formula & symmetry & system & functional & remark & result & expt. \\
\hline
CaHo$_{2}$Te$_{3}$ & P$\bar{3}$m1 & - & r2SCAN meta-GGA & 4f moments left out & magnetic moment 0.00 μB per atom & - \\
ordered MoTe$_{1.25}$Se$_{0.75}$ & Cm & - & r²SCAN+rVV10 & - & density 7.22 g/cm³; energy above competing phases 18 meV/atom; cohesive energy 4.18 eV/atom & - \\
Ti2C & Fd-3m & - & r2SCAN meta-GGA & - & bulk modulus 148 GPa & - \\
AgCd$_{2}$AlS$_{4}$ & I$\bar{4}$2m & - & r2SCAN meta-GGA & - & formation energy -0.86 eV per atom & - \\
Y$_{3}$AsN$_{4}$ & R3m & - & r2SCAN meta-GGA & - & density 5.76 g/cm³; energy above competing phases 80 meV/atom; cohesive energy 5.69 eV/atom & - \\
Li$_{2}$BaY$_{2}$Sc$_{2}$Te$_{6}$ & R$\bar{3}$m & - & r2SCAN meta-GGA & - & volume 28.3 Å³ per atom & - \\
YCr(BO3)2 & R-3 & - & r²SCAN+U & - & volume 10.2 Å³ per atom & - \\
zinc-blende CdSe & F-43m & - & HSE06 hybrid DFT & - & volume 29.0 Å³ per atom & CdSe (P63mc): volume = 28.05 Å³/atom (diffraction) \\
Ca$_{3}$VO$_{4}$ & I4/mmm & - & r²SCAN+U & - & magnetic moment 0.00 μB per atom & - \\
Y$_{2}$PaRu$_{2}$ & Immm & - & r2SCAN meta-GGA & - & density 8.86 g/cm³; cohesive energy 5.99 eV/atom; states at Fermi level 1.011 per eV per atom & - \\
IrSn$_{2}$ & Fm$\bar{3}$m & - & r2SCAN meta-GGA & - & magnetic moment 0.00 μB per atom & - \\
LiBa$_{3}$Zn$_{2}$Si$_{3}$ & P$\bar{6}$2m & - & r²SCAN+rVV10 & - & volume 27.1 Å³ per atom & - \\
BaSrAuSb & P4/nmm & temperature: 300, bands: hse06, carriers: holes, doping: 19 & perturbation theory (r²SCAN) & - & electronic permittivity, as AMSET was given it 16.1 & - \\
ordered In$_{0.75}$Ga$_{0.25}$S & Pm & - & r2SCAN meta-GGA & - & density 4.69 g/cm³; energy above competing phases 35 meV/atom; cohesive energy 3.42 eV/atom & - \\
Nb$_{4}$CN$_{3}$(01$\bar{1}$3) surface & P3m1 & - & DFT (PBEsol) & - & surface energy 1.96 J/m² & - \\
DyPtIn(20$\bar{2}$1) surface & P$\bar{6}$2m & - & r2SCAN meta-GGA & - & surface energy 1.24 J/m² & - \\
K$_{8}$Al$_{2}$O$_{7}$ & Pa$\bar{3}$ & - & r2SCAN meta-GGA & - & formation energy -1.95 eV per atom & - \\
MgAlSiP3 & Cc & (11-1) surface & r2SCAN meta-GGA & may be polar & surface energy 1.05 J/m² & - \\
Sc3Nb4C3N4 & R-3m & - & DFT (PBEsol) & - & magnetic moment 0.00 μB per atom & - \\
ScZr$_{3}$MoTc$_{7}$ & P3m1 & - & r2SCAN meta-GGA & - & bulk modulus 216 GPa & - \\
Sc$_{2}$Si$_{4}$O$_{11}$ & C222$_{1}$ & - & r2SCAN meta-GGA & - & magnetic moment 0.00 μB per atom & - \\
CuSF & P$\bar{1}$ & - & r2SCAN meta-GGA & - & ratio of the second-greatest to the greatest of the three principal plasma energies 0.62; share of sunlight that a flat surface absorbs 60 %; transmittance of daylight through a film 10 nm thick 77 %; plasmonic quality −ε1/ε2 at 633 nm 0.38; reflectance at 633 nm 35 %; contrast of the reflectance between polarisations at 633 nm 17 points & - \\
Ba$_{6}$Sn$_{2}$NCl & P2$_{1}$/c & - & HSEsol & - & volume 36.6 Å³ per atom & - \\
Mg$_{2}$TiO$_{3}$ & P6$_{3}$/mmc & - & r2SCAN meta-GGA & - & density 4.29 g/cm³; cohesive energy 5.65 eV/atom & - \\